First-principles data

compound, symmetry, system, theory, Néel temperature by linear response [K], measured
Co2PtS3, P-4m2, transition: Néel, "PBE+U linear response, Monte Carlo", 190, -
CsIr(PO4)2, C2/m, -, "r2SCAN linear response, Monte Carlo", 33, -
CrSr2O3, "Immm, no. 71", transition: Néel, "r2SCAN linear response, Monte Carlo", 305, -
NiAs2O6, "P-31m, no. 162", -, "r2SCAN linear response, Monte Carlo", 31, Néel temperature 30 K